Task: estimate the MACE-MPA-0 (machine-learned potential) result for PtAl5 (P4/mmm).
Answer: cell volume per atom 16.0 A^3/atom

Task: estimate the PBE result for tetragonal Ga$_{3}$Al$_{2}$N$_{5}$ (No. 119) (+1% [001] uniaxial strain).
Answer: cell volume per atom 11.3 A^3/atom

Task: estimate the MACE-MPA-0 (machine-learned potential) result for monoclinic MnCoSb$_{4}$ (No. 10) (-1% [100] uniaxial strain).
Answer: cell volume per atom 21.3 A^3/atom

Q: What does MACE-MPA-0 (machine-learned potential) give for orthorhombic Cd$_{2}$MnSeTe$_{2}$ (No. 44) (-2% (001) biaxial strain)?
A: The cell volume per atom is 32.5 A^3/atom.

Q: What does MACE-MPA-0+D3(BJ) (machine-learned potential) give for monoclinic Sn$_{9}$Si$_{7}$ (No. 8)?
A: The cell volume per atom is 27.4 A^3/atom.

Q: What does PBEsol+D3 give for orthorhombic In$_{2}$GaAs$_{3}$ (No. 44)?
A: The cell volume per atom is 26.3 A^3/atom.

Task: estimate the MACE-MPA-0 (machine-learned potential) result for defect chalcopyrite CdAl$_{2}$S$_{4}$ (under 2 GPa pressure).
Answer: cell volume per atom 22.2 A^3/atom
Experiment gives CdAl2S4 (I-4) at ambient pressure a volume of 22.82 Å³/atom (diffraction).

Q: What does PET-OMat-S+D3(BJ) (machine-learned potential) give for monoclinic Bi$_{4}$AsTe$_{4}$I (No. 12) (+1% (100) biaxial strain)?
A: The cell volume per atom is 33.2 A^3/atom.